## NaSe [P63/mmc]
SevenNet-0 (machine-learned potential) results
ΔHf: -0.83 eV atom⁻¹
lab value: formation enthalpy = -193.9 kJ/mol (reaction calorimetry in liquid ammonia)

## Nb2AlCo5 [C222]
MACE-MPA-0 (machine-learned potential) results
ΔHf: -0.15 eV atom⁻¹

## monoclinic NbNi₂Te₂Se [P2₁/m], 2D form, number of layers: 1
r2SCAN+rVV10 results
remark: doubtful: it includes the strain energy of another functional's geometry
ΔHf: -0.40 eV atom⁻¹

## tetragonal Cu₂SeTe [I4̄2d]
rSCAN results
ΔHf: -0.12 eV atom⁻¹

## Cu2Sn3 [P63/mmc]
LDA results
remark: doubtful: it includes the strain energy of another functional's geometry
ΔHf: -0.01 eV atom⁻¹

## trigonal La₂AgIn₃ [P3m1]
r2SCAN+SOC results
remark: doubtful: it includes the strain energy of another functional's geometry
ΔHf: -0.64 eV atom⁻¹

## tetragonal ScAlGeSe [I4̄m2]
TM results
ΔHf: -0.64 eV atom⁻¹

## chalcopyrite AgTlS₂
PBEsol results
ΔHf: -0.15 eV atom⁻¹

## Mn9Fe3Co2Ge2 [Pm]
MACE-MPA-0 (machine-learned potential) results
ΔHf: -0.02 eV atom⁻¹

## monoclinic Ca₄La₃YIr₄Zn₄ [C2]
optB88-vdW results
remark: doubtful: it includes the strain energy of another functional's geometry
ΔHf: -0.53 eV atom⁻¹

## trigonal K₂AlF₆ [P3̄m1]
r2SCAN+D3(BJ)-ATM results
ΔHf: -3.10 eV atom⁻¹

## tetragonal BaMgCu [P4/nmm]
PBEsol results
ΔHf: -0.01 eV atom⁻¹

## Ta3Nb3Pt2 [R32]
r²SCAN results
ΔHf: -0.46 eV atom⁻¹

## LaCoRhPt3 [Imma]
SevenNet-0 (machine-learned potential) results
remark: not the ground state
ΔHf: -0.56 eV atom⁻¹

## tetragonal YRhAu₂ [I4/mmm]
r²SCAN results
ΔHf: -0.70 eV atom⁻¹

## monoclinic LaHfNbN₃ [P2₁/m]
PBEsol results
ΔHf: -1.58 eV atom⁻¹

## cubic FeCoPt₆ [Fm3̄m]
r2SCAN+rVV10 results
ΔHf: -0.21 eV atom⁻¹

## monoclinic HfTiVS₄Te₂ [Cm]
rev-vdW-DF2 results
ΔHf: -1.09 eV atom⁻¹

## rhombohedral Au₂Sn₃ [R3̄c]
HSE06 results
remark: doubtful: it includes the strain energy of another functional's geometry
ΔHf: -0.05 eV atom⁻¹

## monoclinic La₆GeSe₅ [C2/m]
PET-OMAD-S (machine-learned potential) results
ΔHf: -1.75 eV atom⁻¹

## triclinic NbV₃S₁₂ [P1]
r2SCAN+D3(BJ) results
remark: doubtful: it includes the strain energy of another functional's geometry
ΔHf: -0.86 eV atom⁻¹

## tetragonal NbMoO₅ [P4/nmm]
MS0 results
ΔHf: -2.39 eV atom⁻¹

## tetragonal LaPdZnGa₂ [I4̄m2]
r2SCAN+SOC results
remark: doubtful: it includes the strain energy of another functional's geometry
ΔHf: -0.70 eV atom⁻¹

## AgHS [Aem2]
r2SCAN+D3(BJ) results
ΔHf: -0.16 eV atom⁻¹

## La2YP2 [P4/mbm]
r²SCAN results
ΔHf: -1.44 eV atom⁻¹

## MgGe2O3 [C2/m]
r²SCAN results
ΔHf: -1.63 eV atom⁻¹

## monoclinic Al₄Se₃STe₂ [Cm]
PET-OMAD-S+D3(BJ) (machine-learned potential) results
ΔHf: -0.67 eV atom⁻¹

## rhombohedral CaAgF₃ [R3c]
SevenNet-l3i5 (machine-learned potential) results
ΔHf: -2.75 eV atom⁻¹

## monoclinic AmI₂ [P2₁/c]
r²SCAN results
remark: doubtful: it includes the strain energy of another functional's geometry
ΔHf: -1.73 eV atom⁻¹

## orthorhombic Ba₂VN₃ [Cmce]
LDA results
remark: doubtful: it includes the strain energy of another functional's geometry
ΔHf: -1.33 eV atom⁻¹

## trigonal Nb₄Al₂CN [P3̄m1]
PBEsol results
ΔHf: -0.72 eV atom⁻¹

## tetragonal FeCo₄ [I4/m]
LDA results
remark: doubtful: it includes the strain energy of another functional's geometry
ΔHf: 0.07 eV atom⁻¹